Calculated properties

With HSE06 with spin-orbit coupling, we obtain for rhombohedral AgHgSbI₆ (space group R3) a HSE06+SOC band gap of 1.84 eV, a VB-edge spin splitting Δv from HSE06 of 9 meV, a Rashba parameter at the valence band maximum (HSE06) of 0.21 eV Å, a proportion of spin along one axis at the top of the valence band (HSE06 functional) of 81 %, a HSE06-calculated overall uniaxial share of spin polarisation at the valence band edge of 44 % and a CB-edge spin splitting Δc from HSE06 of 117 meV.

Calculations on tetragonal lithium zinc thiophosphate (space group I-4) with G0W0@r2SCAN (with r2SCAN's spin-orbit coupling added) yield a calculated spin-orbit-corrected G0W0 minimum direct gap of 4.99 eV and a calculated minimum direct gap minus fundamental gap from G0W0 with spin-orbit coupling of 0.42 eV.

With DFT (r2SCAN), we obtain for cubic Mg₇Ge₄ (space group P-43m) a ΔEf of -0.18 eV atom⁻¹.

Calculations on hexagonal ScIr₃B₄ (space group P6₃/m) with r2SCAN+rVV10 yield a current spin polarization P (majority minus minority) of 0.0 %, a vF (rms) of 4.00 10⁵ m/s, a smallest unscreened plasma frequency for any polarisation direction of 1.81 eV, a product of bulk resistivity and electron mean free path of 54.0 10⁻¹⁶ Ω m², a ρλ along the best axis of 44.1 10⁻¹⁶ Ω m² and a highest ρλ among the transport axes of 60.9 10⁻¹⁶ Ω m².

With DFT (r2SCAN), we obtain for monoclinic PbHgP₂Se₆ (space group Pc) a volume of 26.5 Å^3/atom.

With hybrid DFT (HSE06), we obtain for Cu2NiMnO6 (space group R3) a volume of 9.3 Å^3/atom.

With hybrid DFT (HSE06), we obtain for orthorhombic CuHgAlS₃ (space group Pmm2) a ΔEf of -0.69 eV atom⁻¹.

With DFT (r2SCAN), we obtain for CaSnI4 (space group Pmm2) a hole effective mass in the heaviest direction of 1.00 m0, a VB1–VB2 splitting at the VBM of 0.85 eV, a minimum CB to CB+1 separation ΔE_min around the CBM of 1.23 eV, a smallest energy separation to the next band among states near the valence band maximum of 0.69 eV, a magnitude of the exchange splitting of the conduction band edge of 0.00 eV and a splitting between the spin-up and spin-down valence band maxima of 0.00 eV.

Calculations on hexagonal PrPd₆Si₄ (space group P-6m2) with DFT (r2SCAN) yield an electron-phonon resistivity at room temperature along the direction of highest conductivity of 23.07 μΩ-cm, a ratio of the resistivity along the least conductive direction to that along the most conductive of 1.85, a phonon-limited resistivity at 77 K from the Ziman formula (r2SCAN) of 5.15 μΩ-cm, a phonon-limited (1/ρ)(dρ/dT) at room temperature from r2SCAN of 0.369 % per K, an electron transport lifetime τtr at room temperature (Drude model, r2SCAN) of 11.2 fs and a r2SCAN plasma frequency of 3.63 eV.

With DFT (r2SCAN), we obtain for monoclinic MgZnF₄ (space group P2₁/c) a B0 of 110 GPa.

Calculations on rhombohedral barium zirconium borate (space group R-3) with PBEsol, Reuss's bound at 300 K yield a Reuss lower bound on the bulk modulus at room temperature from GGA-PBEsol of 81 GPa.

Calculations on orthorhombic MgGa (space group Pmma) with DFT (r2SCAN) yield a density of 4.22 g/cc, a decomposition energy ΔEd (compound minus competing phases) of 46 meV atom⁻¹, an energy of cohesion of 2.40 eV atom⁻¹ and a density of states at the Fermi energy of 0.33 per eV per atom.

With AMSET (r2SCAN's bands fitted to HSE06's, with spin-orbit coupling), we obtain for YBiBr6 (space group P312) (temperature: 300, bands: hse06, carriers: holes, doping: 19) a POP share of the total hole scattering rate at room temperature (pure crystal) of 89 %, a 1/τ_POP (holes, pure crystal, 300 K) of 553.3 per ps and a p-type Seebeck coefficient S (10¹⁹ cm⁻³, 300 K, AMSET) of 455 uV/K.

With DFT (r2SCAN), we obtain for HfZrO4 (space group Pc) a net magnetization of 0.00 μB/atom.

Calculations on BaSn2O3 (space group R-3m) with an optimally tuned hybrid with spin-orbit coupling yield a calculated VBM–CBM gap of 1.71 eV.

Calculations on rhombohedral PtInAl (space group R-3m) (wavelength: 633, thickness: 10) with PBEsol, for the best-conducting or the mean polarisation (remark: above a zero of ε1 at 2.61 eV that is too damped to count) yield a lowest plasmon energy ħω_p (highest-conductivity or averaged polarization) of 14.07 eV.

With r2SCAN+rVV10, we obtain for lizardite-2H1 (Mg₃Si₂O₅(OH)₄) a volume of 9.8 Å^3/atom. Measurements on it find a volume of 9.89 Å³/atom (diffraction).

Calculations on VBO4 (space group I-4) with DFT (r2SCAN) yield a ΔEf of -2.49 eV atom⁻¹.

With DFT (r2SCAN), we obtain for rhombohedral K₃Cu₃P₂ (space group R-3m) an ε_inf of 6.94.

With DFT (r2SCAN), we obtain for cubic LiMgCdIn (space group F-43m) a ΔEf of -0.18 eV atom⁻¹.

With DFT (r2SCAN), we obtain for CaBi2O4 (space group I4/mmm) a net magnetization of 0.00 μB/atom.

With DFT (PBEsol), we obtain for half-Heusler MgPtSb a density of 9.16 g/cc and a density of states at the Fermi energy of 0.42 per eV per atom.

With DFT (r2SCAN), we obtain for tetragonal Ba₂HfTiO₆ (space group P4mm) an ε_inf of 4.77, a min ω_opt(Γ) of 93 cm^-1, a highest optical phonon frequency for q → 0 including the nonanalytic term of 761 cm^-1 and an average frequency of the IR-active modes of 168 cm^-1.

Calculations on rhombohedral caesium auride oxide (space group R-3) with r2SCAN+rVV10 yield a ΔEf of -0.82 eV atom⁻¹.